First-principles data

At the PBEsol level, MnTa5 (space group P4/mmm) shows an elastic constant C33 of 309.2 GPa, an elastic constant C44 of 79.14 GPa, a Poisson's ratio (Hill average) of 0.345, a longitudinal speed of sound in a polycrystal of 4.467 km/s, a transverse speed of sound in a polycrystal of 2.175 km/s and an elastic Debye temperature of 286.3 K.

According to PBEsol, InRu3V2 (space group P4/mmm) has an elastic constant C33 of 246.0 GPa, an elastic constant C44 of 104.2 GPa, a Drude plasma energy (mean over directions) of 3.691 eV, a Drude plasma energy (in the basal plane) of 4.413 eV, a Drude plasma energy (along c) of 1.385 eV and a resistivity times mean free path, ρλ (mean over directions) of 10.97 10⁻¹⁶ Ω m².

According to PBEsol, CoTiSb (space group P4/nmm) has an elastic constant C33 of 280.2 GPa, an elastic constant C44 of 42.91 GPa, a Poisson's ratio (Hill average) of 0.322, a longitudinal speed of sound in a polycrystal of 5.294 km/s, a transverse speed of sound in a polycrystal of 2.714 km/s and an elastic Debye temperature of 360.2 K. Experimentally, CoTiSb (F-43m) has a longitudinal speed of sound of 5.699 km/s. Experimentally, CoTiSb (half-Heusler, F-43m) has a transverse speed of sound of 3.23 km/s (ceramic) and a Debye temperature of 417 K (from elastic constants, sound velocity measurement).

According to PBEsol, MgZr2ScN (space group P4/mmm) has an elastic constant C33 of 205.0 GPa, an elastic constant C44 of 82.04 GPa, a Poisson's ratio (Hill average) of 0.227, a longitudinal speed of sound in a polycrystal of 6.841 km/s, a transverse speed of sound in a polycrystal of 4.064 km/s and an elastic Debye temperature of 512.6 K.

At the PBEsol level, AcRhH6 (space group R-3m) shows an elastic constant C33 of 99.68 GPa, an elastic constant C44 of 41.46 GPa, a Poisson's ratio (Hill average) of 0.230, a longitudinal speed of sound in a polycrystal of 4.141 km/s, a transverse speed of sound in a polycrystal of 2.452 km/s and an elastic Debye temperature of 380.0 K.

At the PBEsol level, SrZrPt2 (space group P4/mmm) shows an elastic constant C33 of 162.7 GPa, an elastic constant C44 of 31.28 GPa, a Poisson's ratio (Hill average) of 0.321, a longitudinal speed of sound in a polycrystal of 3.674 km/s, a transverse speed of sound in a polycrystal of 1.885 km/s and an elastic Debye temperature of 227.1 K.

At the PBEsol level, HfAgNiAl (space group P63mc) shows an elastic constant C33 of 246.7 GPa, an elastic constant C44 of 64.22 GPa, a Poisson's ratio (Hill average) of 0.309, a longitudinal speed of sound in a polycrystal of 4.910 km/s, a transverse speed of sound in a polycrystal of 2.582 km/s and an elastic Debye temperature of 341.7 K.

According to PBEsol, SrRhAl6 (space group P4/mmm) has an elastic constant C33 of 135.3 GPa, an elastic constant C44 of 44.53 GPa, a Poisson's ratio (Hill average) of 0.269, a longitudinal speed of sound in a polycrystal of 6.056 km/s, a transverse speed of sound in a polycrystal of 3.405 km/s and an elastic Debye temperature of 419.5 K.

At the PBEsol level, Sc6O (space group P-31m) shows an elastic constant C33 of 134.0 GPa, an elastic constant C44 of 39.84 GPa, a Poisson's ratio (Hill average) of 0.254, a longitudinal speed of sound in a polycrystal of 6.167 km/s, a transverse speed of sound in a polycrystal of 3.541 km/s and an elastic Debye temperature of 430.4 K.

At the PBEsol level, AlAu2Ag (space group P63/mmc) shows an elastic constant C33 of 170.6 GPa, an elastic constant C44 of 37.11 GPa, a Poisson's ratio (Hill average) of 0.380, a longitudinal speed of sound in a polycrystal of 3.736 km/s, a transverse speed of sound in a polycrystal of 1.641 km/s and an elastic Debye temperature of 212.6 K.

At the PBEsol level, V3HfSi2C6 (space group P3m1) shows an elastic constant C33 of 331.8 GPa, an elastic constant C44 of 23.37 GPa, a Poisson's ratio (Hill average) of 0.372, a longitudinal speed of sound in a polycrystal of 7.073 km/s, a transverse speed of sound in a polycrystal of 3.193 km/s and an elastic Debye temperature of 473.8 K.

At the LDA level, Ni2Y2GeSi (space group P-6m2) shows an elastic constant C33 of 96.08 GPa, an elastic constant C44 of 67.36 GPa, a Poisson's ratio (Hill average) of 0.327, a longitudinal speed of sound in a polycrystal of 5.125 km/s, a transverse speed of sound in a polycrystal of 2.599 km/s and an elastic Debye temperature of 338.1 K.

At the PBEsol level, CaPtGeSi2 (space group I4mm) shows an elastic constant C33 of 173.4 GPa, an elastic constant C44 of 44.61 GPa, a Drude plasma energy (mean over directions) of 4.437 eV, a Drude plasma energy (in the basal plane) of 4.674 eV, a Drude plasma energy (along c) of 3.920 eV and a resistivity times mean free path, ρλ (mean over directions) of 18.60 10⁻¹⁶ Ω m².

According to HSE06, BaSc2AgZn (space group I4mm) has an elastic constant C33 of 42.08 GPa, an elastic constant C44 of 12.98 GPa, a Poisson's ratio (Hill average) of 0.328, a longitudinal speed of sound in a polycrystal of 3.460 km/s, a transverse speed of sound in a polycrystal of 1.750 km/s and an elastic Debye temperature of 192.8 K.

At the PBEsol level, SnAs (space group P63/mmc) shows an elastic constant C33 of 168.1 GPa, an elastic constant C44 of 48.37 GPa, a Poisson's ratio (Hill average) of 0.253, a longitudinal speed of sound in a polycrystal of 4.295 km/s, a transverse speed of sound in a polycrystal of 2.468 km/s and an elastic Debye temperature of 283.9 K. When SnAs (Fm-3m) is measured, the Debye temperature is 204 K (single crystal, calorimetric, T^3 term of low-temperature specific heat).

According to HSE06, BaGeF6 (space group R-3) has an elastic constant C33 of 21.14 GPa, an elastic constant C44 of 13.03 GPa, a Poisson's ratio (Hill average) of -0.225, a longitudinal speed of sound in a polycrystal of 1.847 km/s, a transverse speed of sound in a polycrystal of 1.421 km/s and an elastic Debye temperature of 171.0 K.

At the PBEsol level, Sr2NiCuAs2 (space group P-6m2) shows an elastic constant C33 of 98.43 GPa, an elastic constant C44 of 37.06 GPa, a Drude plasma energy (mean over directions) of 3.305 eV, a Drude plasma energy (in the basal plane) of 4.028 eV, a resistivity times mean free path, ρλ (mean over directions) of 24.89 10⁻¹⁶ Ω m² and a resistivity times mean free path, ρλ (in the basal plane) of 17.34 10⁻¹⁶ Ω m².

At the PBEsol level, Mg2BiSbO6 (space group R-3) shows an elastic constant C33 of 202.0 GPa, an elastic constant C44 of 60.84 GPa, a Poisson's ratio (Hill average) of 0.272, a longitudinal speed of sound in a polycrystal of 6.073 km/s, a transverse speed of sound in a polycrystal of 3.401 km/s and an elastic Debye temperature of 476.7 K.

According to PBEsol, In4BAs5 (space group R3m) has an elastic constant C33 of 129.8 GPa, an elastic constant C44 of 25.19 GPa, a Poisson's ratio (Hill average) of 0.330, a Vickers hardness (empirical estimate) of 3.540 GPa, a longitudinal speed of sound in a polycrystal of 4.078 km/s and a transverse speed of sound in a polycrystal of 2.056 km/s.

According to HSE06, PtFeP (space group P4/nmm) has an elastic constant C33 of 424.4 GPa, an elastic constant C44 of 40.69 GPa, a Poisson's ratio (Hill average) of 0.354, a longitudinal speed of sound in a polycrystal of 4.986 km/s, a transverse speed of sound in a polycrystal of 2.367 km/s and an elastic Debye temperature of 342.1 K.

At the HSE06 level, CaY2InN (space group P4/mmm) shows an elastic constant C33 of 146.7 GPa, an elastic constant C44 of 67.98 GPa, a Poisson's ratio (Hill average) of 0.172, a longitudinal speed of sound in a polycrystal of 5.758 km/s, a transverse speed of sound in a polycrystal of 3.623 km/s and an elastic Debye temperature of 420.2 K.

At the PBEsol level, Ga2Co3V (space group P4/mmm) shows an elastic constant C33 of 282.5 GPa, an elastic constant C44 of 133.0 GPa, a Poisson's ratio (Hill average) of 0.305, a longitudinal speed of sound in a polycrystal of 6.218 km/s, a transverse speed of sound in a polycrystal of 3.291 km/s and an elastic Debye temperature of 486.5 K.

At the PBEsol level, CoRuSrAs2 (space group I-4m2) shows an elastic constant C33 of 94.30 GPa, an elastic constant C44 of 34.06 GPa, a Drude plasma energy (mean over directions) of 3.314 eV, a Drude plasma energy (in the basal plane) of 3.489 eV, a Drude plasma energy (along c) of 2.932 eV and a resistivity times mean free path, ρλ (mean over directions) of 19.52 10⁻¹⁶ Ω m².

At the PBEsol level, InHf4C2As (space group P-6m2) shows an elastic constant C33 of 273.9 GPa, an elastic constant C44 of 107.2 GPa, a Poisson's ratio (Hill average) of 0.238, a longitudinal speed of sound in a polycrystal of 4.907 km/s, a transverse speed of sound in a polycrystal of 2.878 km/s and an elastic Debye temperature of 374.2 K.